Simulation summary

BEEF-vdW run on Y4CNS2 (space group P2/m) finished: volume per atom = 18.4 A^3/atom
DFT-r2SCAN run on MgCdH2O2F2 (space group Pm) finished: volume per atom = 10.1 A^3/atom
MS-B86bl run on scheelite ScVO₄, (001) in-plane biaxial strain of -1.5% finished: volume per atom = 10.6 A^3/atom [experiment: unstrained ScVO4 (I41/amd): volume = 11.72 Å³/atom (diffraction)]
HSE12s+SOC run on Ti3Ru (space group P4/mmm) finished: volume per atom = 15.7 A^3/atom
DFT-PBEsol run on monoclinic K₂Au₂I₃Cl (space group Cm) finished: volume per atom = 49.2 A^3/atom
DFT-PBEsol run on Li2Cu2TiS4 (space group I-42m) finished: volume per atom = 18.4 A^3/atom
DFT-r2SCAN run on orthorhombic Sc₂GaN₃ (space group Immm), (001) in-plane biaxial strain of +1.2% finished: volume per atom = 11.1 A^3/atom
DFT-HSE06 run on tetragonal SnMoO₄ (space group I4₁md) (remark: not the ground state) finished: volume per atom = 11.7 A^3/atom
DFT-r2SCAN run on rhombohedral SrBiO₃ (space group R-3) finished: volume per atom = 15.7 A^3/atom [experiment: SrBiO3 (P21/c): volume = 15.38 Å³/atom (diffraction)]
DFT (LDA) run on orthorhombic MgSO₄ (space group Pmn2₁) finished: volume per atom = 10.3 A^3/atom [experiment: MgSO4 (Pnma): volume = 11.35 Å³/atom (diffraction)]
DFT-r2SCAN run on orthorhombic Fe₂BiSbO₈ (space group Immm), [100] axis strained uniaxially by +2.4% finished: volume per atom = 11.6 A^3/atom
DFT-HSE06 run on ZnWO4 (space group I41/a) finished: volume per atom = 11.7 A^3/atom [experiment: ZnWO4 (P2/c): volume = 11.07 Å³/atom (293 K, diffraction)]